Formula  Symmetry  Case  Functional  Remark  Result  observed
Ti3SnO8  P2  (10-1) surface  band alignment in G0W0 (on r2SCAN's bands)  a learned potential puts a cut that couldn't be used 0.43 J/m² lower  ionisation energy by G0W0 9.47 eV; electron affinity by G0W0 at the most stable face 5.28 eV  -
Pb3Zr2TiO12  P2/c  (010) surface  band alignment in G0W0 (on r2SCAN's bands)  about 0.3 eV more on a face of like energy  ionisation energy by G0W0 8.13 eV; electron affinity by G0W0 at the most stable face 4.84 eV  -
triclinic TiO₃H₄F₂  P1̄  (001)-oriented surface  band alignment in G0W0 (on r2SCAN's bands)  -  ionisation energy by G0W0 10.31 eV; electron affinity by G0W0 at the most stable face 5.38 eV  -
MgAl2Te4  I-4  (100) surface, against: water  band alignment in G0W0 (on r2SCAN's bands)  about 0.4 eV less on a face of like energy  ionisation energy by G0W0 7.39 eV; electron affinity by G0W0 3.85 eV; margin for making oxygen at pH 7 by G0W0 2.14 eV  -
triclinic BiVWO₇  P1̄  (001)-oriented surface  band alignment in G0W0 (on r2SCAN's bands)  -  ionisation energy by G0W0 10.17 eV; electron affinity by G0W0 at the most stable face 6.90 eV  -
monoclinic PbGaF₇  P2₁  (100)-oriented surface, atoms: as cut  band alignment in G0W0 (on r2SCAN's bands)  -  ionisation energy by G0W0 11.56 eV; electron affinity by G0W0 6.77 eV  -
cubic cesium potassium antimonide  -  (111)-oriented surface  band alignment in G0W0 (on r2SCAN's bands)  -  ionisation energy by G0W0 2.60 eV; electron affinity by G0W0 0.37 eV  CsK2Sb (Fm-3m): ionisation energy = 2.1 eV (film); CsK2Sb (cubic, Fm-3m): electron affinity = 1.1 eV (p-type)
double perovskite Ba₂YBiO₆  Fm3̄m  (100)-oriented surface, against: water  band alignment in G0W0 (on r2SCAN's bands)  from the mean of two faces 0.6 eV apart; the crystal distorts in a learned potential  ionisation energy by G0W0 6.12 eV; electron affinity by G0W0 1.69 eV; margin for making hydrogen at pH 7 by G0W0 2.33 eV; margin for making oxygen at pH 7 by G0W0 0.86 eV; limiting margin for splitting neutral water by G0W0 at the most stable face 0.86 eV  -
monoclinic BiVMoO₇  P2₁  (001)-oriented surface  band alignment in G0W0 (on r2SCAN's bands)  -  ionisation energy by G0W0 9.36 eV; electron affinity by G0W0 at the most stable face 6.64 eV  -
tetragonal Cs₃TaP₈  I4/mcm  (101)-oriented surface  band alignment in G0W0 (on r2SCAN's bands)  about 1.0 eV less on a face of like energy  ionisation energy by G0W0 5.33 eV; electron affinity by G0W0 at the most stable face 2.91 eV  -
monoclinic BiMoO₄Cl  C2/m  (001)-oriented surface  band alignment in G0W0 (on r2SCAN's bands)  -  ionisation energy by G0W0 8.94 eV; electron affinity by G0W0 at the most stable face 6.25 eV  -
monoclinic Bi₂O(SeO₃)(SeO₄)  C2/c  (001)-oriented surface  band alignment in G0W0 (on r2SCAN's bands)  -  ionisation energy by G0W0 9.84 eV; electron affinity by G0W0 5.29 eV  -